First-principles data

According to DFT-PBE, Mn3CoNi4 (space group Cmmm) (+0.8% biaxial strain in the (001) plane) has a calculated VBM–CBM gap of 0.00 eV.
At the rev-vdW-DF2 level, As1 K1 O2 (space group R-3m, no. 166) shows a calculated VBM–CBM gap of 0.57 eV.
Measurements on Mo1 S2 Se2 W1 (alloy, P63/mmc) find an optical gap of 1.74 eV (nanostructure, UV-Vis absorbance). At the DFT-HSE06 level, Mo1 S2 Se2 W1 (space group P-6m2, no. 187) shows a calculated VBM–CBM gap of 1.32 eV.
Measurements on unstrained Cu (phase not stated) find a band gap of 0 eV (a metal, no gap). According to DFT-r2SCAN, hcp Cu (under biaxial strain of +2% in the (0001) plane) has a calculated VBM–CBM gap of 0.00 eV.
According to DFT (LDA), SnGeSb4Te8 (space group C2/m) (-1% biaxial strain in the (100) plane) has a calculated VBM–CBM gap of 0.15 eV.
According to vdW-DF2, Co2NiSi6 (space group I4/mmm) (+1.6% biaxial strain in the (110) plane) has a calculated VBM–CBM gap of 0.00 eV.
Experiment gives unstrained La1 Lu1 O3 (perovskite, Pnma) an optical gap of 5.6 eV. At the DFT-PBE level, La1 Lu1 O3 (space group P3m1, no. 156) (under biaxial strain of -0.8% in the (0001) plane) shows a calculated VBM–CBM gap of 4.13 eV.
At the DFT-PBEsol level, Sr2ScNbO6 (space group I4/m) shows a calculated VBM–CBM gap of 3.06 eV.
According to WC, Br1 Pb1 S2 Sb1 (space group C2/m, no. 12) ([100] axis strained by +2%, remaining dimensions unchanged) has a calculated VBM–CBM gap of 1.14 eV.
According to optB86b-vdW, B4 Hf3 Ti1 (space group Cmmm, no. 65) (at a pressure of 6 GPa) has a calculated VBM–CBM gap of 0.00 eV.
According to HSE06@PBE, Ga2SeS (space group P-6m2) (-1.6% uniaxial strain along [11-20]) has a calculated VBM–CBM gap of 1.92 eV.
At the LDA+U level, MgSnO2 (space group P4mm) shows a calculated VBM–CBM gap of 1.47 eV.
According to optB88-vdW, Hf1 Pt1 Se4 (space group P-3m1, no. 164) has a calculated VBM–CBM gap of 0.00 eV.
According to DFT-PBE, a 2D form of Hf1 Se2 Sn1 Te2 has a calculated VBM–CBM gap of 0.00 eV.
At the DFT-PBEsol level, a sheet of AlSb (-0.75% uniaxial strain in its plane, at right angles to a shortest lattice vector) shows a calculated VBM–CBM gap of 0.00 eV.
In experiments on ZnGeAs2 (I-42d), the band gap is 1.15 eV (chalcopyrite, 300 K). At the HSE06@PBE level, chalcopyrite ZnGeAs2 shows a calculated VBM–CBM gap of 0.92 eV.